DFT results

compound	symmetry	system	method	result	observed
Ti5C2N3	R-3m	-3% biaxial strain in the (0001) plane	LDA (VWN)	density of states within about 0.2 eV of the Fermi level 0.314 states/eV per atom	-
orthorhombic FeCoB	Ima2	-	PBE	density of states within about 0.2 eV of the Fermi level 0.697 states/eV per atom; spin polarisation near the Fermi level -21.52 %; largest spin moment on one atom 1.989 μB	-
Cr₃S₄	-	nanosheet, lattice fixed to that of Cr₃Se₄	LDA	density of states within about 0.2 eV of the Fermi level 0.525 states/eV per atom; spin polarisation near the Fermi level 84.24 %; largest spin moment on one atom 3.782 μB	-
tetragonal Ir₄CuPd	P4/mmm	-	vdW-DF	density of states within about 0.2 eV of the Fermi level 1.440 states/eV per atom	-
hcp Hf	P63/mmc	-1.5% biaxial strain in the (10-10) plane	r2SCAN	density of states within about 0.2 eV of the Fermi level 0.654 states/eV per atom; mean Fermi velocity 4.719 10⁵ m/s; energy relative to the unstrained cell 6.880 meV/atom; mean in-plane stress, positive in tension -3.475 GPa	-
rutile RuO₂	-	under biaxial strain of -3.6% in the (001) plane	revTPSS	density of states within about 0.2 eV of the Fermi level 0.455 states/eV per atom	-
rutile NbO₂	P4₂/mnm	-	PBE	density of states within about 0.2 eV of the Fermi level 0.495 states/eV per atom	-
NbW2S6	-	sheet, -1% biaxial strain in its plane	PBE	density of states within about 0.2 eV of the Fermi level 0.397 states/eV per atom	-
rocksalt HfN	-	-	PBEsol	density of states within about 0.2 eV of the Fermi level 0.299 states/eV per atom; mean Fermi velocity 11.08 10⁵ m/s; shear modulus (Hill average) 168.9 GPa; Young's modulus (Hill average) 425.2 GPa; energy relative to the P63/mmc structure -30.95 meV/atom; Poisson's ratio (Hill average) 0.259	shear modulus = 174 GPa (rock salt), Young's modulus = 420 GPa (ceramic, 298 K, 5% porosity), Poisson's ratio = 0.28 (sound velocity)
monoclinic Ni₂CoRuB₄	Pm	-	PBEsol	density of states within about 0.2 eV of the Fermi level 0.403 states/eV per atom	-
PdPtNi2Si4	Pm	+3% uniaxial strain along [010]	LDA+SOC	density of states within about 0.2 eV of the Fermi level 0.258 states/eV per atom	-
cubic InZnGe	F4̄3m	lattice fixed to that of LiInGe	r2SCAN	density of states within about 0.2 eV of the Fermi level 0.457 states/eV per atom; mean Fermi velocity 9.873 10⁵ m/s	-